| compound | symmetry | system | measured | functional | result |
|---|---|---|---|---|---|
| trigonal Li₂InGa₂Si₂As | P3m1, no. 156 | - | - | r²SCAN+rVV10 | volume 19.4 Å³ per atom |
| LiAgIn2Te4 | I-4 | - | - | r2SCAN meta-GGA | K0 32 GPa |
| orthorhombic cesium silver aluminum oxide Cs₃AgAl₄O₈ | Cmcm, no. 63 | - | - | G₀W₀@r²SCAN (with r²SCAN's spin-orbit coupling added) | smallest direct bandgap in single-shot GW (G₀W₀) with spin–orbit effects 4.54 eV; calculated G0W0+SOC direct–fundamental gap difference 0.01 eV |
| Ti8CN4 | P-4m2 | - | - | r²SCAN+DMFT at 600 K with no U on the anions, paramagnetic, from the conductivity under 0.5 eV | DMFT plasma energy from the partial conductivity sum rule with a cutoff of 0.5 eV 3.72 eV |
| hexagonal cobalt tin germanide Co₃Sn₂Ge | P6/mmm, no. 191 | - | - | r2SCAN meta-GGA | K0 117 GPa |
| monoclinic Si₂₆BC₂₄N | Pm, no. 6 | - | - | r2SCAN meta-GGA | ρ_calc 3.21 g/cm3; signed distance to the hull of all other phases (positive above) 32 meV atom⁻¹; cohesive energy Ec 6.36 eV/atom; DOS at the Fermi level 0.02 per eV per atom |
| trigonal SiO₂ | P3₂21, no. 154 | temperature: 300 | SiO2 (quartz, P3121): thermal conductivity 6.23 W/(m K) (single crystal, in the basal plane, 300 K), thermal conductivity 11.1 W/(m K) (single crystal, along c, 311 K, high vacuum apparatus) | Boltzmann equation in PET-MAD, on a structure that the potential relaxed and DFT didn't | relative weight of the Wigner coherence term in κ_lat at 300 K (BTE with an ML interatomic potential) 5.19 %; τ_4ph⁻¹/τ_tot⁻¹ for heat-carrying phonons at T = 300 K (machine-learned potential, Boltzmann equation) 15.6 %; κ-weighted median phonon MFP (MLIP, BTE, 300 K) 10.6 nm; MLIP lattice thermal conductivity in the a direction at 300 K from the phonon BTE 5.02 W m⁻¹ K⁻¹; κph,b (300 K, MLIP + BTE) 5.02 W m⁻¹ K⁻¹; κL along c at 300 K (MLIP-BTE) 10.36 W m⁻¹ K⁻¹ |
| RuAsP | Pmn21 | - | - | r2SCAN meta-GGA | volume 15.7 Å³ per atom |
| orthorhombic potassium mercury titanium oxide K₂HgTiO₄ | Pnma, no. 62 | - | - | HSE06+D3 | calculated minimum direct energy gap 4.13 eV; calculated energy gap including spin-orbit interaction 3.78 eV; ρ_calc 4.93 g/cm3; signed distance to the hull of all other phases (positive above) 136 meV atom⁻¹ |
| cubic cesium uranium oxide CsUO₃ | Pm3̄m, no. 221 | - | - | r2SCAN meta-GGA | volume 16.9 Å³ per atom |
| monoclinic Se₅S | P2/c, no. 13 | (001) facet | - | r²SCAN+rVV10 | E_surf 0.16 J/m2 |
| monoclinic strontium tantalum oxide SrTa₂O₆ | C2/m, no. 12 | - | - | HSE06 hybrid DFT | net magnetic moment μ 0.00 μB/atom |
| LiNi4O5 | C2/m | - | - | r2SCAN meta-GGA | formation energy per atom -1.30 eV/atom |
| orthorhombic perovskite CaHfS₃ | - | carriers: holes | - | HSE06 hybrid DFT | hole mass mh along the lowest-mass direction with the HSE06 hybrid functional 0.25 m0; HSE06-calculated hole mass mh along the highest-mass direction 0.98 m0; assured valence-band density of states effective mass at the HSE06 level 0.51 m0; Nv*K* for holes (HSE06) 1.1; assured HSE06 complexity factor for holes 1.1; min[E_VB1(k) − E_VB2(k)] for the top two valence bands near the VBM (HSE06) 0.08 eV |
| rhombohedral thallium indium selenide TlInSe₂ | R3̄m, no. 166 | - | TlInSe2 (tetragonal, I4/mcm): density 7.18 g/cm³ (single crystal, 293 K) | r2SCAN meta-GGA | ρ_calc 7.27 g/cm3; signed distance to the hull of all other phases (positive above) 25 meV atom⁻¹; cohesive energy Ec 3.04 eV/atom |
| ZrSe2S | P21/m | - | - | vdW-DF-cx | volume 22.0 Å³ per atom |
| monoclinic calcium titanium tin oxide Ca₂Ti₂SnO₈ | C2/m, no. 12 | - | - | r²SCAN+rVV10 | net magnetic moment μ 0.00 μB/atom |
| monoclinic thallium indium tin telluride Tl₂In₁₀Sn₃Te₁₉ | C2, no. 5 | - | - | r²SCAN+rVV10 | maximum directional lattice thermal conductivity at 300 K from the Boltzmann transport equation with r2SCAN 0.31 W m⁻¹ K⁻¹ |
| rhombohedral zinc scandium titanium nitride ZnSc₈Ti₉N₁₈ | R3̄m, no. 166 | - | - | r2SCAN meta-GGA | volume 10.5 Å³ per atom |
| orthorhombic YCdSnSbO₇ | Imma, no. 74 | wavelength: 248, thickness: 2000, diameter: 50, bias: 3, gap: HSE06, bands: semilocal | - | HSE06, with r²SCAN's spin-orbit correction | calculated band gap energy Eg of the photodiode material 3.74 eV |
| RbKPt | Pnma | - | - | r²SCAN+rVV10 | G-modulus 8 GPa; E 22 GPa |
| cubic bismuth oxide Bi₂O₃ | Pa3̄, no. 205 | - | Bi2O3 (cubic): refractive index 2.42 (at 589 nm) | r²SCAN, of the electrons alone, at long wavelengths | refractive index 2.285; n_max − n_min 0.000 |
| monoclinic Ba₄YBi₂TaO₁₂ | Cm, no. 8 | - | - | the Bethe-Salpeter equation (on r²SCAN's bands) | Bethe-Salpeter binding energy Eb of the first singlet exciton 0.445 eV; exciton singlet–triplet splitting 172.1 meV; oscillator strength of the first bright exciton along its strongest polarization direction 2.7 per nm³; first bright exciton's total oscillator strength 0.88 per nm³; energy of the first non-dark singlet exciton relative to the lowest singlet 0.000 meV; energy difference ΔE between the lowest bright exciton and the lowest singlet state 0.000 meV |
| trigonal zirconium nitride ZrN | P3̄m1, no. 164 | - | ZrN (Fm-3m): formation enthalpy -365.3 kJ/mol, or -1.893 eV/atom (298 K, NIST-JANAF thermochemical tables) | DFT (PBEsol) | formation energy per atom -1.90 eV/atom |
| monoclinic cesium indium phosphide CsInP | C2/m, no. 12 | - | - | r2SCAN meta-GGA | K0 26 GPa |
| Ti3Mo | Immm | (101) surface | - | r2SCAN meta-GGA | E_surf 2.15 J/m2 |
| CaCeP2 | I41/amd | wavelength: 850, thickness: 1500, diameter: 20, bias: 2, gap: HSE06, bands: hse06 | - | AMSET (on HSE06's bands) | μn (photodiode) 67.1 cm²/(V s); hole mobility in the photodiode 37.1 cm²/(V s) |
| tetragonal Ti-Nb-Zn compound TiNb₂Zn | P4₂/mmc, no. 131 | - | - | a learned potential, on a structure that the potential relaxed and DFT didn't | V_MLIP (MLIP-relaxed geometry, not DFT-relaxed) 16.73 Å³ per atom; E_f (MLIP energy and geometry, not DFT-relaxed) -0.009 eV/atom; energy relative to competing phases from a machine-learning potential, on a geometry optimized with the potential but not with DFT 90 meV atom⁻¹ |
| trigonal Mo₂Si₂O₇ | P3̄1m, no. 162 | - | - | r²SCAN+U | K0 151 GPa |
| CuGe2 | Fm-3m | - | - | r2SCAN meta-GGA | volume 16.9 Å³ per atom |
| orthorhombic ordered K₀.₅Li₀.₅C | Pnma, no. 62 | (210) facet | - | r²SCAN+rVV10 | E_surf 0.47 J/m2 |
| trigonal barium oxide Ba₁₅O₁₄ | P3̄m1, no. 164 | - | - | r²SCAN, from the optical spectrum | ωp,intra 1.22 eV |